Simulation summary

With DFT-PBEsol, we obtain for RbBS3 (P21/c) a volume of 23 Å³ per atom. Experimentally, RbBS3 (P21/c) has a volume of 23.33 Å³/atom (diffraction).